## platinum ditelluride(10$\bar{1}$0) surface [P$\bar{3}$m1, no. 164], 7.0 Å thick film
GGA-PBE results
work function Φ: 4.9 eV
experiment: PtTe2 (1T, P-3m1): work function = 4.65 eV (single crystal, (001) face, ultraviolet photoelectron spectroscopy)

## rock-salt cesium fluoride, Rb$_{Cs}$ center, 1 out of 16
rev-vdW-DF2 results
remark: doubtful: it includes the strain energy of another functional's geometry
substitution energy E$_{sub}$: 0.0 eV

## defect chalcopyrite CdGa2Se4 [I-4]
GGA-PBE results
direction-averaged optical dielectric constant: 7.450
isotropically averaged refractive index n(λ → ∞): 2.729
experiment: electronic permittivity = 6.7 (in the basal plane)

## TaSi(0001) surface [P6$_3$/mmc, no. 194], 4.9 Å thick film
r²SCAN results
remark: doubtful: it includes the strain energy of another functional's geometry
surface energy: 1.5 J/m2